Calculated properties

According to PBE+D3, CdHgBr4 (space group P-4m2) has a hole mass (harmonic mean over directions) of 0.817 m_e.

In experiments on Gd2O3 (phase not stated), the density is 7.407 g/cm³ (powder, 288 K, printed as relative density). According to DFT (PBEsol), hexagonal Gd2O3 (space group P-3m1) has a lattice constant a of 3.705 Å, a lattice constant c of 5.834 Å, a density of 8.676 g/cm³ and a mean distance to the nearest neighbour of 2.299 Å.

According to rev-vdW-DF2, IrCu5 (space group R-3m) (remark: doubtful: it includes the strain energy of another functional's geometry) has an energy of formation of 0.39 eV per atom.

Experimentally, TiC (Fm-3m) has a shear modulus of 193.1 GPa, a Young's modulus of 450 GPa (refractory fibre), a C11 of 500 GPa and a C12 of 113 GPa. At the DFT (PBEsol) level, cubic TiC shows a density of states within about 0.2 eV of the Fermi level of 0.151 states/eV per atom, a mean Fermi velocity of 5.622 10⁵ m/s, a shear modulus (Hill average) of 187.8 GPa, a Young's modulus (Hill average) of 457.4 GPa, an elastic constant C11 of 560.9 GPa and an elastic constant C12 of 124.5 GPa.